Calculated properties

Crystal  Space group  System  experiment  Theory  Remark  Result
rhombohedral Sr2SSe  R3m  -  -  r2SCAN-L  -  relative energy E_rel (reference: P4/mmm structure) 84.25 meV per atom
tetragonal WIr  P4/nmm  -  WIr (Pmma): volume = 14.78 Å³/atom (diffraction)  MS1  -  volume 15 Å^3/atom
tetragonal PtAu4  I4/m  +1.5% (100) biaxial strain  -  r²SCAN  -  lattice parameter c 4.168 Å; mass per unit volume 19.08 g/cc; nearest-neighbor distance averaged over all atoms 2.844 Å; minimum distance from Pt to its nearest neighbors 2.850 Å; longest center-to-vertex distance in the Pt coordination polyhedron 2.932 Å; ε⊥ (normal to the (100) plane) -2.389 %
tetragonal Mg2SnSiP4  I-4  -  -  HISS  -  theoretical E_gap 2.6 eV
MoRuNi2  I-4m2  -  -  HSE06  -  volume 12 Å^3/atom
RbAlSbH  P3m1  -  -  r²SCAN  -  volume 27 Å^3/atom
orthorhombic CdSnSTe  Pmm2  with the lattice vectors of CdHgSTe  -  HSE06  without LO-TO splitting  top zone-centre optical mode 269 cm^-1
monoclinic Mg6S5  C2/m  -  -  HISS  -  theoretical E_gap 1.9 eV
rhombohedral HgGa4Sb4Te  R3m  -  -  PET-OMat-S (machine-learned potential)  -  min. optical phonon freq. at Γ (imag. as negative) 20.84 cm^-1
trigonal BeZn2S2Se  P3m1  -  -  PET-MAD-S 1.6 (machine-learned potential)  -  bulk modulus 75 GPa
zinc-blende AlAs  F-43m  -  refractive index = 3.3 (zincblende, about 540-590 nm where possible)  HSE06+BSE  -  refractive index n at 589 nm with electron-hole interaction 3.431
LiRuF6  P312  +2.4% biaxial strain in the (0001) plane, other dimensions held  -  PBEsol  -  maximum site-projected spin moment 1.718 μ_B; strain-induced change in total energy 2.457 meV per atom; average in-plane stress (σxx + σyy)/2 (tensile > 0) 1.267 GPa
orthorhombic In2Ga2AsSb3  Pmm2  +2% biaxial strain parallel to (100), zero out-of-plane strain  -  r²SCAN  -  strain-induced change in total energy 9.025 meV per atom; average in-plane stress (σxx + σyy)/2 (tensile > 0) 2.281 GPa
triclinic K2Sn2TeSe5  P1  -  -  r²SCAN  -  formation energy from the elements -0.7 eV atom⁻¹
tetragonal TiHfSb  I4mm  -  -  PBEsol  -  min. optical phonon freq. at Γ (imag. as negative) 145.8 cm^-1; phonon-limited in-plane resistivity ρab at room temperature 62.91 μΩ-cm; c-axis resistivity due to electron-phonon scattering at room temperature 31.17 μΩ-cm; total EPC strength λ 0.410; mean free path of electrons at room temperature 3.221 nm
cubic ScMoV4  F-43m  -  -  PBEsol  -  min. optical phonon freq. at Γ (imag. as negative) 126.8 cm^-1
monoclinic Cs2K2Cd4AsP3  Cm  1 GPa  -  HSE06  without LO-TO splitting  top zone-centre optical mode 307 cm^-1
cubic Lu2Si2O7 (lutetium disilicate)  Fd-3m  -  -  PBEsol  -  static dielectric constant ε0 18
RbKLi2Se2  P4mm  -  -  GAM  -  formation energy from the elements -1.0 eV atom⁻¹
spinel magnesium orthogermanate  -  +3% uniaxial strain parallel to [001]  unstrained Mg2GeO4 (Fd-3m): highest zone-centre phonon = 777 cm⁻¹ (powder, Raman)  r²SCAN  without LO-TO splitting  top zone-centre optical mode 759 cm^-1
monoclinic Se (elemental selenium)  C2/m  3 GPa  Se (P21/c) at ambient pressure: volume = 29.25 Å³/atom (150 K, diffraction)  PET-OMat-S+D3(BJ) (machine-learned potential)  -  volume 23 Å^3/atom
Ag2TiSe3  Imm2  -  -  PBEsol  doubtful  static dielectric constant ε0 15
monoclinic K2Li2ThO4  C2/m  -  -  HSE06  doubtful  hole effective mass mh* harmonically averaged over directions 4.223 m0
trigonal GaAl2AsBi2  P3m1  -  -  PET-OMat-S (machine-learned potential)  -  min. optical phonon freq. at Γ (imag. as negative) 23.03 cm^-1; average κL at room temperature 4.737 W m-1 K-1; phonon thermal conductivity κph in the plane normal to c at room temperature 5.470 W m-1 K-1; c-axis κ_lat at room temperature 3.271 W m-1 K-1; direction-averaged lattice contribution to the thermal conductivity at room temperature with every element isotopically pure 4.747 W m-1 K-1
HfTiS4  P-3m1  +1.2% biaxial strain in the (0001) plane  -  r2SCAN+D3(BJ)  -  ε⊥ (normal to the (0001) plane) -0.531 %
triclinic SiGeN2O  P1  -  -  PET-OMat-S (machine-learned potential)  without LO-TO splitting  top zone-centre optical mode 917 cm^-1
trigonal ZnYAl4  P-3m1  -  -  PBEsol  doubtful: the cell is unstable against strain in DFT  elastic constant C11 110.8 GPa; elastic constant C12 56.74 GPa; elastic constant C13 49.03 GPa; elastic constant C33 150.0 GPa; elastic constant C44 -80.91 GPa
tetragonal In5B2Sb7  I-4m2  -  -  PET-OMat-S (machine-learned potential)  -  min. optical phonon freq. at Γ (imag. as negative) 25.99 cm^-1
tetragonal ScNb2Al4  I4/mmm  -  -  r²SCAN  -  DOS within ~0.2 eV of EF 0.403 states/eV per atom
tetragonal Li2AgZn  P4/mmm  6 GPa  -  PBEsol  without LO-TO splitting  top zone-centre optical mode 462 cm^-1
RuAl2  Fddd  +1.5% uniaxial strain along [010]  -  r²SCAN  -  min. optical phonon freq. at Γ (imag. as negative) 133.5 cm^-1
cubic BaSrMg  F-43m  with the lattice vectors of BaSrIn  -  PBEsol  -  DOS within ~0.2 eV of EF 1.539 states/eV per atom; average vF 2.796 10⁵ m/s; intraband plasma frequency ωp (isotropic average) 2.675 eV; ρ0λ averaged over transport directions 19.81 10⁻¹⁶ Ω m²